Simulation summary

Compound; Symmetry; Case; lab value; Theory; V/N [A^3/atom]
Ga4Cd3ZnMg4; No. 215; -; -; PET-OMAD-S (machine-learned potential); 21.2
In3AlAs2Sb2; P3m1; +1% uniaxial strain along [0001]; -; GAM; 33.1
In2B3As2Sb3; No. 160; -; -; SevenNet-0 (machine-learned potential); 21.5
InAuNiPd; No. 47; -2% (001) biaxial strain; -; HSE; 15.3
TaZrY2As2; No. 71; -; -; GGA-PBEsol; 20.6
HfZnF6; No. 225; -; -; HSE; 16.3
GaAl4PAs4; Imm2; at 3 GPa; -; GGA-PBEsol; 21.5
ordered Al0.75In0.25Te; No. 121; -; -; HISS; 29.4
Hg2Mg2S3Se; Pmm2; -; -; r²SCAN+SOC; 25.0
Y3SiC; No. 221; -; -; MACE-MPA-0 (machine-learned potential); 22.1
TiHfN2O; No. 107; +0.8% (110) biaxial strain; -; GGA-PBEsol; 15.7
ordered Ta0.5Nb1.5Se; No. 99; -1.5% (001) biaxial strain; -; HSE06+D3(BJ); 16.8
Ir2EuBaGe6; No. 38; -; -; r²SCAN; 20.5
4H-SiC; P63mc; -3.6% biaxial strain in the (0001) plane; unstrained SiC (R3m): volume 10.33 Å³/atom (diffraction); PET-OMat-S (machine-learned potential); 9.8
Zn2Pt2CuLa; No. 66; -; -; SevenNet-0 (machine-learned potential); 17.9
Cr7Ge; No. 200; -; -; r²SCAN; 11.7
Ta2Ge; No. 140; -; -; GGA-PBEsol; 16.5
Al6AgCuTi4; No. 12; -; -; r²SCAN+rVV10; 15.5
CdMgSSe; No. 160; -; -; GGA-PBEsol; 25.3
NbTiY2Ge2; No. 115; -; -; GGA-PBEsol; 20.4
Al8NiSc2; No. 123; -; -; GGA-PBEsol; 16.3
InGeTe3; R-3; -; -; PET-OMAD-S+D3(BJ) (machine-learned potential); 28.2
AgGaSe2; P-4m2; -; AgGaSe2 (I-42d): volume 24.26 Å³/atom (diffraction); BEEF-vdW; 26.4
PtLa2; No. 140; -; -; vdW-DF-cx; 28.0
NaGaGeSe3S; P1; -; -; B3LYP; 28.9
AlAgCo2; No. 156; ε_[1-100] = -1%, uniaxial; -; EAM (force field); 14.0
ErOF; P4/nmm; -; -; r²SCAN; 11.4
Mo3WIr2Ni2; Fmm2; -; -; optPBE-vdW; 14.4
lithium orthoniobate; No. 139; -1.5% (110) biaxial strain; unstrained Li3NbO4 (C2/m): volume 9.39 Å³/atom (20 K, diffraction); PET-OMat-S+D3(BJ) (machine-learned potential); 8.7
InAgCuTlCl6; No. 146; -; -; GGA-PBEsol; 27.4
Zn3Co; No. 139; -; -; optB86b-vdW; 12.7
Sn3Ge2SiN8; No. 160; external pressure of 6 GPa; -; optPBE-vdW; 11.3